Calculated properties

PrRh₃B₂ (space group P6/mmm, hexagonal) | GGA-PBEsol | volume 13.0 Å³/atom; vs measured: volume = 13.37 Å³/atom (diffraction)
Pt5Al (space group C2/m), (100) surface, 5.7 Å film | GGA-PBEsol | surface energy 1.88 J/m2
Ta₇Mo (space group P2/m, monoclinic) | OFR2 | density of states within about 0.4 eV of the Fermi level 1.214 states/eV per atom
Al₂Si₂O₇, thin film exposing the (010) face, about 12 Å thick (on the ordered crystal's own axes) | LDA | calculated band gap 4.53 eV
beta-Ti₃Au (space group Pm3̄n, cubic), Ca_Ti, 1 in 24 | GGA-PBEsol | substitution energy 2.33 eV
ordered In₀.₅Ga₀.₅N (space group R3m, rhombohedral), Se_N (next to 1 Ga and 3 In), 1 in 14 | r²SCAN | lattice constant a 3.418 Å | lattice constant c 16.95 Å | mean distance from the doped site to its 4 nearest neighbours 2.476 Å | change in volume per atom 5.744 %
TlHfS₂Cl (space group P2₁/m, monoclinic) | GGA-PBEsol | lowest optical phonon at the zone centre (negative if imaginary) 26.72 cm⁻¹
Mg2Ir5GaB2 (space group P4/mbm), Au substituting for Ir (4-fold site), 1 in 20 | OFR2 (remark: doubtful: it includes the strain energy of another functional's geometry) | substitution energy 1.47 eV
Mg₂ZnO₃, thin film exposing the (001) face, about 13 Å thick ({100} on the underlying cubic axes), with Hg for the outermost Zn | HSE12s | ionization energy 3.24 eV
SrY₂O₄ (space group Fd3̄m, cubic), Lu_Y, 1 in 8 | r²SCAN-L | calculated widest gap near the Fermi level 3.849 eV | calculated gap between filled and empty levels 3.849 eV; vs measured: undoped SrY2O4 (Pnma): band gap = 6.1 eV (vacuum-ultraviolet reflectance)
NiF₃, thin film exposing the (112̄0) face, about 10 Å thick, with Cl for the outermost F | HSE03 | largest spin moment on one atom 1.723 μB
ordered Rb₀.₅K₀.₅SbS₂(100) slab (space group C2, monoclinic), 11.4 Å film | HSE | calculated smallest direct gap 2.458 eV
SrMg2Y (space group P4/mmm), (110) surface, 11.1 Å film | optB88-vdW (remark: doubtful: it includes the strain energy of another functional's geometry) | surface energy 0.85 J/m2
CuPS₃ (space group P4₂/mnm, tetragonal), Sb_P, 1 in 8 | HSE | substitution energy 0.98 eV
MnB₄, thin film exposing the (010) face, about 11 Å thick, with C for the outermost B | HISS (remark: doubtful) | density of states within about 0.2 eV of the Fermi level 0.095 states/eV per atom
GaAl2N2P (space group P3m1), neutral P interstitial, 24-atom cell, from the pure elements | HSE (remark: doubtful: it includes the strain energy of another functional's geometry) | formation energy 4.17 eV
Nb₂Mn₃Pt (space group R3̄m, rhombohedral), Pd_Pt, 1 in 4 | r²SCAN | substitution energy 0.96 eV
O3-NaCoO2 (space group R-3m), (11-20) surface, 5.8 Å film | GGA-PBEsol | largest spin moment on one atom 1.495 μB
Cu2GaAlO4 (space group Pmma), neutral Cu-on-Ga antisite, 32-atom cell | r²SCAN | net spin moment of the cell 2 μB | largest spin moment on one atom 0.894 μB
GaAlBSb₃ (space group Imm2, orthorhombic) | PET-OMAD-S (machine-learned potential) | bulk modulus 61 GPa
Chevrel-phase YMo₆S₈, Vac_S× (next to 3 Mo and 1 Y), 30-atom cell, from the pure elements | LDA (remark: doubtful: it includes the strain energy of another functional's geometry) | formation energy 4.19 eV
Sr3TaAl2O9 (space group P-3m1), Ba substituting for Sr (site 2 of 2), 1 in 9 | GGA-PBEsol | substitution energy 0.40 eV
RuB(101̄0) slab (space group P6₃/mmc, hexagonal), 12.3 Å film | GGA-PBEsol | density of states within about 0.2 eV of the Fermi level 0.411 states/eV per atom
tetragonal SrTiO₃ (space group I4/mcm, tetragonal) | HSEsol | calculated widest gap near the Fermi level 3.399 eV | calculated gap between filled and empty levels 3.399 eV; vs measured: band gap = 3.26 eV (perovskite, single crystal, 3 K, optical absorption)